Calculated properties

PBE predicts that ordered Zn$_{0.5}$Mg$_{0.5}$ (P4/mmm) (remark: doubtful) has a Fermi-surface average of v$_{F}$ of 11.85 10⁵ m/s.

PBE predicts that NiCoO$_{2}$ (R$\bar{3}$m) (lattice parameters set to PtCoO$_{2}$ values) has a Fermi-surface average of v$_{F}$ of 1.458 10⁵ m/s and a max. atomic spin moment m$_{s}$ of 0.782 Bohr magnetons.

PBE predicts that CdSe (Fm-3m) has a Fermi-surface average of v$_{F}$ of 4.278 10⁵ m/s.

WC gives AgZn (P4/mmm) (input structure: Cmmm, No. 65) (remark: doubtful) a Fermi-surface average of v$_{F}$ of 14.09 10⁵ m/s.

r²SCAN gives TiNbRu$_{2}$ (Fm$\bar{3}$m) a Fermi-surface average of v$_{F}$ of 3.526 10⁵ m/s, a G$_{VRH}$ of 82.20 GPa, a Young's modulus E in the Hill approximation of 221.5 GPa, an elastic modulus C$_{11}$ of 341.3 GPa, an elastic modulus C$_{12}$ of 192.4 GPa and an elastic modulus C$_{44}$ of 87.82 GPa.

LDA predicts that NbAlN$_{2}$ (P$\bar{3}$m1) ((0001) in-plane biaxial strain of -2.4%) (remark: doubtful) has a Fermi-surface average of v$_{F}$ of 4.635 10⁵ m/s.

r²SCAN gives CuIn (P-6m2) (remark: doubtful) a Fermi-surface average of v$_{F}$ of 10.52 10⁵ m/s.

r²SCAN predicts that hcp Mg (P6$_{3}$/mmc) (at 6 GPa) has a Fermi-surface average of v$_{F}$ of 10.01 10⁵ m/s and a melting point of 1434 K. When Mg (hcp, P63/mmc) at ambient pressure is measured, the melting point is 650 °C.

LDA predicts that TiSiSe$_{2}$ (Pmm2) (remark: doubtful) has a Fermi-surface average of v$_{F}$ of 3.516 10⁵ m/s.

r2SCAN+D3(BJ) predicts that Tl2SbBi (P4/mmm) (remark: doubtful) has a Fermi-surface average of v$_{F}$ of 7.384 10⁵ m/s.

PBEsol gives PtCo$_{2}$Ni (P3m1) a Fermi-surface average of v$_{F}$ of 3.603 10⁵ m/s, a spin polarization near E$_{F}$ of -60.84 % and a max. atomic spin moment m$_{s}$ of 1.845 Bohr magnetons.

PBEsol gives AuIn (Pm-3m) (remark: doubtful) a Fermi-surface average of v$_{F}$ of 10.03 10⁵ m/s.

PBE gives NiAg (R$\bar{3}$m) a Fermi-surface average of v$_{F}$ of 3.231 10⁵ m/s and a max. atomic spin moment m$_{s}$ of 0.260 Bohr magnetons.

PBE gives Ni (Fm$\bar{3}$m) a Fermi-surface average of v$_{F}$ of 2.794 10⁵ m/s, a spin polarization near E$_{F}$ of -79.91 %, a G$_{VRH}$ of 94.30 GPa, an elastic modulus C$_{44}$ of 129.1 GPa, a max. atomic spin moment m$_{s}$ of 0.669 Bohr magnetons and a polycrystalline shear wave velocity of 3.248 km/s. In experiments on it, the shear modulus is 78.5 GPa (mean of published measurements), the C44 is 118 GPa (fcc, single crystal), the ordered moment is 0.62 μB (for Ni, neutron scattering) and the transverse speed of sound is 2929 m/s, or 2.929 km/s (293 K, unmagnetised, soft).

r²SCAN gives GdScTe$_{2}$ (R$\bar{3}$m) (-1.6% axial strain in the [1$\bar{1}$00] direction) a Fermi-surface average of v$_{F}$ of 4.596 10⁵ m/s and a max. atomic spin moment m$_{s}$ of 6.846 Bohr magnetons.

optB88-vdW predicts that CuSnO2 (P4mm) has a Fermi-surface average of v$_{F}$ of 4.260 10⁵ m/s.

PBE gives Co$_{3}$Al (P$\bar{3}$m1) (remark: not the ground state) a Fermi-surface average of v$_{F}$ of 2.480 10⁵ m/s, a spin polarization near E$_{F}$ of -51.61 %, a max. atomic spin moment m$_{s}$ of 1.690 Bohr magnetons, a Drude plasma energy ħω_p averaged over directions of 5.187 eV, an ω$_{p}$ (basal plane) of 5.221 eV and a Drude plasma energy ħω_p along the c axis of 5.118 eV.

PBEsol predicts that InBBi$_{2}$ (R3m) has a Fermi-surface average of v$_{F}$ of 6.842 10⁵ m/s.

PBE gives PdIr (R$\bar{3}$m) ((0001) in-plane biaxial strain of +2.4%) a Fermi-surface average of v$_{F}$ of 3.874 10⁵ m/s, a strain energy of 24.85 meV/atom and an average in-plane stress (σ$_{xx}$ + σ$_{yy}$)/2 (tensile > 0) of 10.62 GPa.

LDA predicts that NiAs-type PtBi has a Fermi-surface average of v$_{F}$ of 8.700 10⁵ m/s.

AM05 gives Ag2CuSn (I-4m2) (remark: doubtful) a Fermi-surface average of v$_{F}$ of 9.583 10⁵ m/s.

PBE gives L11 NiCu (R-3m) a Fermi-surface average of v$_{F}$ of 3.568 10⁵ m/s.

PBE gives Ge3C (P3m1) (remark: doubtful) a Fermi-surface average of v$_{F}$ of 4.554 10⁵ m/s.

PBE gives CaMgSn$_{2}$ (P4/mmm) (lattice parameters set to CaZnSn$_{2}$ values) (remark: doubtful) a Fermi-surface average of v$_{F}$ of 6.817 10⁵ m/s.

LDA gives ordered W$_{0.5}$Mo$_{0.5}$N (P3m1) ((10$\bar{1}$0) in-plane biaxial strain of +1.5%) (remark: doubtful: the k-mesh, or the interpolation on it, may be too coarse) a Fermi-surface average of v$_{F}$ of 3.726 10⁵ m/s.

optB86b-vdW gives AgInO2 (P4/mmm) a Fermi-surface average of v$_{F}$ of 2.271 10⁵ m/s.

PBEsol gives L12 YIn$_{3}$ (remark: doubtful) a Fermi-surface average of v$_{F}$ of 6.402 10⁵ m/s.

PBE gives ordered Ta$_{0.5}$Nb$_{0.5}$As$_{0.5}$P$_{0.5}$ (P3m1) (remark: doubtful) a Fermi-surface average of v$_{F}$ of 2.920 10⁵ m/s.

r²SCAN gives In$_{2}$NSb (R3m) (-1.5% axial strain in the [11$\bar{2}$0] direction) (remark: doubtful) a Fermi-surface average of v$_{F}$ of 5.140 10⁵ m/s.

PBEsol predicts that fcc Sn (remark: doubtful) has a Fermi-surface average of v$_{F}$ of 14.81 10⁵ m/s.

PBE gives Cu (Fm-3m) (+1% biaxial strain in the (001) plane) a Fermi-surface average of v$_{F}$ of 10.85 10⁵ m/s, a strain energy of 0.893 meV/atom and an average in-plane stress (σ$_{xx}$ + σ$_{yy}$)/2 (tensile > 0) of 1.188 GPa.

r2SCAN+rVV10 gives YCl (F-43m) a Fermi-surface average of v$_{F}$ of 2.043 10⁵ m/s and an energy relative to the R$\bar{3}$m phase of 535.2 meV/atom.